DFT results

| Formula | Space group | Case | experiment | Theory | Mean atomic volume [Å3/atom] |
|---|---|---|---|---|---|
| Ta2ZrSi2C5 | P3m1 | - | - | PET-MAD-S 1.6 (machine-learned potential) | 13.0 |
| CaZnAsCl | R-3m | - | - | SCAN+rVV10 | 22.9 |
| CaRhF6 | R-3 | - | - | PBEsol | 15.4 |
| CdZnSn2As4 | I-4 | at 6 GPa | - | PBE0-1/3 | 24.5 |
| ideal beta-cristobalite germanium dioxide | Fd-3m | - | GeO2 (P42/mnm): volume = 9.21 Å³/atom (diffraction) | r²SCAN | 20.7 |
| TaPd2 | Immm | - | volume = 15.36 Å³/atom (diffraction) | r²SCAN+SOC | 15.5 |
| Ga2Al4N3As3 | P3m1 | - | - | PET-MAD-S 1.6 (machine-learned potential) | 16.1 |
| platinum disulfide | R-3m | (0001) biaxial strain, ε = -3.6% | unstrained PtS2 (P-3m1): volume = 18.26 Å³/atom (diffraction) | MACE-MPA-0+D3(BJ) (machine-learned potential) | 18.6 |
| Ba2NF | R-3m | - | - | rev-vdW-DF2 | 23.2 |
| Sr2HfZrP4 | P2/m | - | - | PBEsol | 22.0 |
| zinc-blende cadmium selenide | F-43m | - | CdSe (P63mc): volume = 28.05 Å³/atom (diffraction) | PBEsol+D3 | 27.1 |
| Li2Ga2Se3Te | C2 | - | - | HSE06 | 24.9 |